Calculated properties

In3AlAs3Sb (No. 160) by r²SCAN -> minimum optical phonon frequency ω_min at the Γ point (imaginary modes negative) 33.32 cm^-1
NiAs-type IrSn (P63/mmc) by r²SCAN -> volume per atom 19.5 Å³ per atom [measured: volume = 19.05 Å³/atom (diffraction)]
SrNb2O6 (C2/m) by HSE -> calculated energy band gap 5.29 eV [measured: SrNb2O6 (P21/c): band gap = 4.18 eV (powder, UV-vis diffuse reflectance absorption edge)]
Ca3S2Te (P-3m1) by r²SCAN+D4 -> enthalpy of formation -2.26 eV atom⁻¹